Computed values

2H-WS2 (P63/mmc), uniaxial [11-20] strain of -2.25%, laterally clamped by GFN1-xTB (tight binding) (remark: doubtful: it relaxed to a cell whose proportions differ from the given one's by over 8%) -> hole effective mass (harmonic mean over directions) 0.668 mₑ, E_strained − E_unstrained 5.912 meV atom⁻¹, tension-positive uniaxial stress -5.093 GPa; vs experiment: WS2 (single layer, P63/mmc): hole mass = 0.39 m_e (monolayer, film, 300 K, parabolic fit of ARPES bands)
BiSbSe2Te (R3m) by LDA (remark: doubtful: the gap is so narrow that the bands may be inverted) -> hole effective mass (harmonic mean over directions) 0.068 mₑ